We ran DFT-PBEsol on ε-Cu3Sn [Pmmn] (-1.2% biaxial strain in the (001) plane) and found that its longest Sn–neighbour distance in the first coordination sphere is 2.768 Å and its strain perpendicular to the (001) plane is 1.686 %.

When bcc Ti is calculated with DFT-PBE, the atomic volume is 17.2 A^3/atom. Experimentally, it has a volume of 17.68 Å³/atom (298 K, diffraction).